| compound | space group | system | functional | remark | result | lab value |
|---|---|---|---|---|---|---|
| orthorhombic ZnMgPb2S4 | Pmm2, No. 25 | on the lattice of Pb2MgSnS4 | HSEsol | - | calculated smallest direct gap 1.514 eV | - |
| triclinic AlIn5As2P4 | P1, No. 1 | - | GLLB-SC | - | calculated smallest direct gap 1.495 eV | - |
| C6N6O3 | P21 | at 2 GPa | HSE06+D3 | - | calculated smallest direct gap 3.995 eV | - |
| orthorhombic CaLiCl3 | Cmc21, No. 36 | +3.38% shear strain between [001] and [010] | r2SCAN+rVV10 | - | calculated smallest direct gap 6.095 eV | - |
| C8H6I4 | P-1 | at 4.5 GPa | HSE06+D3(BJ) | - | calculated smallest direct gap 3.239 eV; hole mass (harmonic mean over directions) 0.751 m_e | - |
| monoclinic Sn5MgSe6 | C2/m, No. 12 | - | DFT (PBEsol) | - | calculated smallest direct gap 0.276 eV | - |
| orthorhombic W3MoS8 | Imm2, No. 44 | -1.5% uniaxial strain along [100], other dimensions held | r2SCAN+D3(BJ) | - | calculated smallest direct gap 1.688 eV | Mo0.25W0.75S2 (alloy, P63/mmc): optical gap = 1.9 eV (1 layer, reflectance contrast at room temperature) |
| rhombohedral CdS | R3m, No. 160 | - | hybrid DFT (HSE06) | - | calculated smallest direct gap 2.202 eV | CdS (greenockite, P63mc): band gap = 2.4 eV |
| monoclinic TaBiBa2O6 | - | - | DFT (PBEsol) | - | calculated smallest direct gap 2.378 eV | TaBiBa2O6 (R-3): band gap = 3.2 eV (film, 40 nm, optical absorption) |
| orthorhombic Ga3Al2As5 | Imm2, No. 44 | - | r2SCANh | - | calculated smallest direct gap 1.960 eV | Al0.40Ga0.60As (alloy, F-43m): band gap = 1.92 eV (film, 296 K, band-edge photoluminescence peak energy, composition by AES) |
| C6H4Br2O2Se | Pc | at 2 GPa | rVV10 | - | calculated smallest direct gap 2.486 eV | - |
| trigonal Pt2ZrSe3Te3 | P31m, No. 157 | on the lattice of TiPt2Se3Te3 | r2SCAN+D3(BJ) | doubtful: the gap is so narrow that the bands may be crossed or inverted | calculated smallest direct gap 0.135 eV | - |
| triclinic C26H18Se2 | P-1, No. 2 | - | HSE06+D3 | - | calculated smallest direct gap 2.729 eV | - |
| monoclinic HfGeO4 | P21/c, No. 14 | - | DFT (LDA) | - | calculated smallest direct gap 2.547 eV | - |
| hexagonal ZrS2 | P63mc, No. 186 | - | GW (G0W0@HSE06) | - | calculated smallest direct gap 2.865 eV | - |
| rhombohedral Zn2Cd5Se3Te4 | R3m, No. 160 | +3.38% shear strain between [1-100] and [11-20] | rMS-RPBEl | - | calculated smallest direct gap 0.369 eV | - |
| orthorhombic TiHf2SiO8 | Cmm2, No. 35 | -2% biaxial strain in the (001) plane | hybrid DFT (HSE06) | - | calculated smallest direct gap 3.840 eV | - |
| trirutile-type Ta2MgO6 | - | +3% uniaxial strain along [110], other dimensions held | hybrid DFT (HSE06) | - | calculated smallest direct gap 4.365 eV; hole mass (harmonic mean over directions) 2.098 m_e; energy relative to the unstrained cell 12.19 meV/atom; uniaxial stress, positive in tension 11.02 GPa | Ta2MgO6 (P42/mnm): optical gap = 4.28 eV (at an unstated temperature, from the absorption edge in transmission, on a single crystal) |
| tetragonal V2AuCuAg4Te8 | I-4m2, No. 119 | - | LAK | - | calculated smallest direct gap 0.733 eV | - |
| orthorhombic TiAl2O5 | Pnnm, No. 58 | on the lattice of Al2SiO5 | DD-PBE0 | - | calculated smallest direct gap 6.933 eV | - |
| rhombohedral Pb3MgS3Se | R3m, No. 160 | +4.5% biaxial strain in the (0001) plane | TASK | - | calculated smallest direct gap 1.708 eV | - |
| tetragonal In3AgAs2Te2 | P-4m2, No. 115 | - | hybrid DFT (HSE06) | - | calculated smallest direct gap 0.372 eV | - |
| tetragonal GaCa2O3Br | P4/nmm, No. 129 | at 9 GPa | DFT (PBEsol) | - | calculated smallest direct gap 3.835 eV | - |
| monoclinic Lu2C2N4O | C2/c, No. 15 | on the lattice of La2C2N4O | hybrid DFT (HSE06) | - | calculated smallest direct gap 4.593 eV | - |
| trigonal Al2GaScO6 | P-3m1, No. 164 | +1.5% uniaxial strain along [0001] | DFT (LDA) | - | calculated smallest direct gap 3.382 eV | - |
| orthorhombic Al2Se3 | Pna21, No. 33 | - | hybrid DFT (HSE06) | - | calculated smallest direct gap 1.874 eV | Al2Se3 (defect wurtzite, P63mc): band gap = 3.1 eV (300 K) |
| PbCd2STe2 | Imm2 | +1.5% biaxial strain in the (001) plane, other dimensions held | hybrid DFT (HSE06) | - | calculated smallest direct gap 1.865 eV; energy relative to the unstrained cell 3.421 meV/atom; mean in-plane stress, positive in tension 1.156 GPa | - |
| monoclinic SrGe5Te6 | C2/m, No. 12 | on the lattice of SrSn5Te6 | LAK | - | calculated smallest direct gap 0.835 eV | - |
| monoclinic MoSr3O6 | P21/c, No. 14 | at 8 GPa | DD-r2SCANH | - | calculated smallest direct gap 4.680 eV | - |
| rhombohedral IrKSe2 | R-3m, No. 166 | - | hybrid DFT (HSE06) | - | calculated smallest direct gap 2.130 eV; shear modulus (Hill average) 35.93 GPa; Young's modulus (Hill average) 90.67 GPa; elastic constant C11 156.3 GPa; elastic constant C12 44.16 GPa; elastic constant C13 34.91 GPa | - |
| trigonal AgScSe2 | P3m1, No. 156 | - | mTASK | - | calculated smallest direct gap 2.676 eV | - |
| orthorhombic Be2AsN3 | Cmc21, No. 36 | on the lattice of Be2PN3 | hybrid DFT (HSE06) | - | calculated smallest direct gap 5.526 eV | - |